formula  space group  theory  result  measured
Hg2ZnSe3  I-4m2  PET-OMat-S+D3(BJ) (machine-learned potential)  second-order elastic constant C44 24.74 GPa; νH 0.355; polycrystalline longitudinal sound velocity 3.211 km s⁻¹; speed of sound (shear waves, polycrystal) 1.522 km s⁻¹; ΘD (elastic) 169.7 K  -
CrMnP  P4/nmm  PET-OMat-S (machine-learned potential)  second-order elastic constant C44 109.8 GPa  -
VMoC  I-4m2  PET-OMat-S (machine-learned potential)  second-order elastic constant C44 96.59 GPa  -
Pb₂TeSe  P4/mmm  rev-vdW-DF2  second-order elastic constant C44 14.53 GPa; νH 0.254; polycrystalline longitudinal sound velocity 3.166 km s⁻¹; speed of sound (shear waves, polycrystal) 1.818 km s⁻¹; ΘD (elastic) 189.1 K  -
CsV2P2  I4/mmm  PET-OMat-S (machine-learned potential)  second-order elastic constant C44 19.85 GPa; νH 0.258; polycrystalline longitudinal sound velocity 3.950 km s⁻¹; speed of sound (shear waves, polycrystal) 2.257 km s⁻¹; ΘD (elastic) 259.7 K  -
TaNb₃P₄  R-3m  MACE-MPA-0 (machine-learned potential)  second-order elastic constant C44 141.6 GPa; νH 0.276; polycrystalline longitudinal sound velocity 5.734 km s⁻¹; speed of sound (shear waves, polycrystal) 3.187 km s⁻¹; ΘD (elastic) 427.5 K  -
NaCl-type zirconium monoarsenide  -  DFT (PBEsol)  second-order elastic constant C44 36.51 GPa  -
MgZnSe₂  P3m1  SevenNet-l3i5 (machine-learned potential)  second-order elastic constant C44 14.62 GPa  -
rock-salt TiN  Fm-3m  DFT (PBE)  second-order elastic constant C44 159.9 GPa; νH 0.230; polycrystalline longitudinal sound velocity 9.870 km s⁻¹; speed of sound (shear waves, polycrystal) 5.848 km s⁻¹; ΘD (elastic) 907.7 K  C44 = 163 GPa (cubic), Poisson's ratio = 0.22, longitudinal speed of sound = 9.4 km/s (Brillouin scattering), transverse speed of sound = 5.72 km/s (Brillouin scattering), Debye temperature = 636 K (B1, calorimetric, computed per mole of metal atoms, not per mole of all atoms, low-temperature specific heat)
Ag9Au5  P3m1  PET-OMAD-S (machine-learned potential)  second-order elastic constant C44 31.60 GPa  -
NaAgLu₂O₄  I-4m2  MACE-MPA-0 (machine-learned potential)  second-order elastic constant C44 50.60 GPa  -
PtPdSn₂  P-3m1  PET-OMat-S (machine-learned potential)  second-order elastic constant C44 50.58 GPa; νH 0.362; polycrystalline longitudinal sound velocity 3.758 km s⁻¹; speed of sound (shear waves, polycrystal) 1.747 km s⁻¹; ΘD (elastic) 213.0 K  -